DFT results

Within HSE06 hybrid DFT, Ca(SCN)2 (C2/c) is found to have an optical dielectric constant of 3.34, a lowest zone-centre optical mode frequency of 77 cm-1 and a frequency of the highest optical mode at the Γ point (LO–TO splitting included) of 2173 cm-1.
GeO2 (I-42d) was studied in r2SCAN meta-GGA, where its ρ_calc equals 3.62 g/cm^3, its energy above the lowest-energy combination of other phases equals 73 meV atom⁻¹ and its cohesion energy equals 4.93 eV per atom. When GeO2 (rutile, P42/mnm) is measured, the cohesive energy is 340.9 kcal/mol. When GeO2 (α) is measured, the density is 6.239 g/cm³.
orthorhombic KCN (Pmmn) was studied in r2SCAN meta-GGA, where its formation energy per atom equals -0.38 eV per atom. Experiment gives KCN (Fm-3m) a formation enthalpy of -113 kJ/mol (298 K).
Within r2SCAN meta-GGA, wurtzite BP is found to have a calculated band gap of 1.19 eV. Measurements on BP (F-43m) find a band gap of 2.0 eV (300 K).
Rb2LiRhBr6 (P-3m1) was studied in DD-r2SCANH with spin-orbit coupling, where its calculated band gap equals 3.95 eV.
Ni4H3 (I-42m) was studied in r2SCAN meta-GGA, where its ρ_calc equals 7.69 g/cm^3, its energy above the lowest-energy combination of other phases equals 79 meV atom⁻¹, its cohesion energy equals 3.59 eV per atom and its total DOS at the Fermi energy equals 0.53 per eV per atom.
Re3SnAs6 (Fmm2) (element: Sn) was studied in a learned potential, harmonic, on a structure that the potential relaxed and DFT didn't, where its √⟨u²⟩ per Cartesian direction for Sn at T = 298 K (machine-learned force field) equals 0.063 Å.
Within r2SCAN meta-GGA, NaMgSb (P4/nmm) is found to have a ρ_calc of 3.41 g/cm^3, an energy above the lowest-energy combination of other phases of -118 meV atom⁻¹ and a cohesion energy of 2.44 eV per atom.
Within r2SCAN meta-GGA, KZr3C2O2 (R-3m) is found to have a r2SCAN square-wire resistivity ρ (w = 8 nm, T = 300 K) of 27.3 uOhm cm.
Ca2CuZn (P63/mmc) was studied in GGA-PBEsol, where its phonon contribution to the resistivity at T = 300 K along the best-conducting axis equals 11.50 uOhm cm, its ratio of the resistivity along the least conductive direction to that along the most conductive equals 1.20, its Ziman resistivity ρe-ph at T = 77 K equals 2.40 uOhm cm, its temperature coefficient of the phonon-limited resistivity at 300 K equals 0.35 % per K, its Drude relaxation time at 300 K equals 16.4 fs and its plasma frequency (PBEsol) equals 4.95 eV.
Within anisotropic Eliashberg theory in PBEsol, Ti3NbCN3 (R3m) is found to have a Tc obtained by solving the anisotropic Eliashberg equations of 8.2 K.
Cd(IO3)2 (P3) was studied in r2SCAN meta-GGA, where its ρ_calc equals 5.34 g/cm^3 and its cohesion energy equals 2.87 eV per atom. In the lab, Cd(IO3)2 (phase not stated) shows a density of 6.43 g/cm³ (298 K).
K2SrNb2O7 (I4/mmm) was studied in a calculation of effective masses (r2SCAN on HSE06's structure, without spin-orbit coupling) (remark: or more), where its maximum directional electron effective mass equals 50 m_e and its effective hole mass mh* along the direction of largest mass equals 50 m_e.
Within r2SCAN meta-GGA, Ra2YPaO6 (Fm-3m) is found to have a magnetic moment of 0.00 Bohr magnetons per atom.
Within r2SCAN+rVV10, TaNbNF7 (Ima2) is found to have a ρ_calc of 4.92 g/cm^3, an energy above the lowest-energy combination of other phases of 38 meV atom⁻¹ and a cohesion energy of 5.65 eV per atom.
Within r2SCAN meta-GGA, RbK2LuV2O8 (P-3m1) is found to have a ρ_calc of 4.15 g/cm^3, an energy above the lowest-energy combination of other phases of -11 meV atom⁻¹ and a cohesion energy of 5.58 eV per atom.
Sc2Ni2In (P4/mbm) was studied in r2SCAN, from the Fermi surface, where its directionally averaged Drude plasma energy equals 3.43 eV.
SnI3Cl3 (P-1) was studied in r2SCAN+rVV10, where its magnetic moment equals 0.00 Bohr magnetons per atom.
CsAsO2 (Cc) was studied in r2SCAN+rVV10, where its formation energy per atom equals -1.61 eV per atom.
VFe2 (I4/mmm) was studied in r2SCAN meta-GGA, where its V/N equals 12.3 Å^3/atom.
Within PBE force theorem, CrSBr (P42/mmc) (transition: Curie) is found to have a Curie–Weiss temperature from the magnetic force theorem of 147 K.
Within r2SCAN meta-GGA, MgB2C2 (Pnnm) is found to have a static dielectric constant used in the polaron calculation of 12.0.
Within r2SCAN meta-GGA, SrCdO2 (P63mc) is found to have a calculated minimum vertical gap between the valence and conduction bands of 1.70 eV.
CaSnP2Se6 (P1) was studied in r2SCAN meta-GGA, where its formation energy per atom equals -0.67 eV per atom.